- GaIr$_2$ in P2/m: r2SCAN meta-GGA a 4.628 angstrom, b-axis lattice constant 2.805 angstrom, c-axis lattice parameter 6.569 angstrom
- Cd$_2$MgSe$_3$ in Cc: HSE06 hybrid DFT volumetric mass density 4.795 g/cc, average nearest-neighbor distance 2.602 angstrom, a 7.440 angstrom, b-axis lattice constant 12.89 angstrom, c-axis lattice parameter 7.448 angstrom, interaxial angle β in the conventional cell 109.5 deg
- Al$_3$PAs$_2$ (100) in C2, 17.8 Å thick film: DFT-LDA (remark: doubtful: it includes the strain energy of another functional's geometry) E$_{surf}$ 0.97 J m-2
- Ga$_4$CaO$_7$ in C2/c, Rh$_{Ga}$ (site 2 of 2), 1 of 8 replaced: WC (remark: doubtful: it includes the strain energy of another functional's geometry) ΔE$_{sub}$ 5.29 eV
- Cs2CoS2F in P-3m1, neutral Co interstitial, 24-atom cell: BLYP (remark: doubtful: the moment doesn't fit the electron count, so bands are partly filled on this k-mesh) M$_{tot}$ per cell 1.246 μ_B, maximum local spin moment 0.883 μ_B
- NbHf$_3$CN$_2$ (100) in I4mm, 6.7 Å thick film: GGA-PBEsol workfunction 3.06 eV
- Al$_4$N$_2$PAs in P3m1, Se$_{As}$, 1 of 4 replaced: rev-vdW-DF2 DOS within ~0.4 eV of E$_F$ 0.132 states/eV per atom
- Ga$_3$Pt$_3$Mg in R-3: r2SCAN meta-GGA DOS within ~0.4 eV of E$_F$ 0.242 states/eV per atom
- ReNbS$_4$ in P-1: r2SCAN+D3(BJ) volume 19.0 Å³/atom
- Ga$_3$In$_4$P$_6$As in R3m, Si$_{P}$ (site 1 of 6), 1 of 18 replaced: HSE06 hybrid DFT (remark: doubtful) calculated width of the largest electronic gap close to E$_F$ 1.081 eV
- Al$_2$GaN$_3$ in I-4m2, V$_{N}^{0}$ (next to 4 Al), 54-atom supercell, referenced to the pure elements: DFT-LDA (remark: doubtful: it includes the strain energy of another functional's geometry) ΔE$_f$ 6.29 eV
- Ag4SiO4 in P42/n: SevenNet-l3i5 (machine-learned potential) volume 15.3 Å³/atom; vs experiment: volume 14.75 Å³/atom (diffraction)
- Ni$_5$Ru$_4$V$_4$ (100) in I4/m, 9.2 Å thick film: r2SCAN meta-GGA E$_{surf}$ 2.99 J m-2
- Ca3GeN3 in R-3: DFT-LDA harmonic mean of the directional hole effective masses 1.285 m0
- cuprite Cu$_2$O, Sn$_{Cu}$, 1 of 16 replaced: GGA-PBEsol ΔE$_{sub}$ 0.37 eV
- CoIrTa$_4$ in P4/mcc, V$_{Ta}^{0}$, 24 atoms per supercell: HSE06 hybrid DFT DOS within ~0.4 eV of E$_F$ 0.626 states/eV per atom
- NbTaN$_2$ in P3m1, O$_{N}$ (site 3 of 8), dopant: O, 3.12%: r2SCAN meta-GGA a 2.957 angstrom, c-axis lattice parameter 22.48 angstrom, mean dopant-site bond length (CN = 6) 2.250 angstrom, volumetric strain based on volume per atom 0.174 %
- TaW2 in C2/m, (100) surface, 9.6 Å film: r2SCAN meta-GGA average nearest-neighbor distance 2.685 angstrom, film thickness (nucleus to nucleus) 7.889 angstrom, minimum nearest-neighbour distance 2.606 angstrom
- RhBiS2 in R-3m, Cl substituting for S, 1 in 14: optPBE-vdW ΔE$_{sub}$ 0.04 eV
- HgPtCs$_2$Br$_6$ in I4/mmm, V$_{Br}^{0}$ (next to 1 Hg), 30-atom supercell, referenced to the pure elements: GGA-PBEsol ΔE$_f$ 1.61 eV
- Ti$_2$FeO$_5$ in P-1, S$_{O}$ (next to 2 Fe and 2 Ti), 1 of 20 replaced: GGA-PBEsol (remark: doubtful: it relaxed to a cell whose proportions differ from the given one's by over 8%) M$_{tot}$ per cell 0.000 μ_B, maximum local spin moment 3.334 μ_B
- InZn$_2$AgSr in Imm2: HISS calculated VBM–CBM gap 0.00 eV
- AlCrTaC (10-10) in P6$_3$mc, 12.9 Å thick film: GGA-PBEsol net spin moment 0.09 μB per atom
- TlNiGaF6 in P312, (11-20) surface, 7.8 Å film: r2SCAN meta-GGA net spin moment 0.22 μB per atom
- Li$_2$CsSb in Pmmn: HSE06 hybrid DFT average electron effective mass 0.26 m0
- Sn$_3$Mg in I4/mmm, V$_{Mg}^{0}$, 32 atoms per supercell: rev-vdW-DF2 DOS within ~0.4 eV of E$_F$ 0.530 states/eV per atom
- Al$_2$GaAsSb$_2$ (010) in Cm, 8.5 Å thick film: HSE06 hybrid DFT E$_{vac}$ − E$_{VBM}$ 5.31 eV
- InAl3PAs3 in P3m1, (11-20) surface, 8.1 Å film: HISS CBM depth below vacuum 3.51 eV
- AlB$_4$N$_5$ in I-4, V$_{N}^{0}$ (3-fold site), 30-atom supercell, referenced to the pure elements: HSE06 hybrid DFT ΔE$_f$ 5.88 eV
- AlWO$_4$ in I4$_1$/a: GGA-PBEsol volume 10.2 Å³/atom; vs experiment: AlWO4 (C2/m): volume 9.78 Å³/atom (diffraction)
- WSTe in Cm, Cl$_{Te}$ (site 2 of 4), dopant: Cl, 12.5%: rev-vdW-DF2 calculated gap between the highest occupied and lowest unoccupied levels 0.000 eV
- VLi$_2$GeO$_5$ in P4/nmm, Sn$_{Ge}$, 1 of 4 replaced: BEEF-vdW M$_{tot}$ per cell 4 μ_B, maximum local spin moment 0.971 μ_B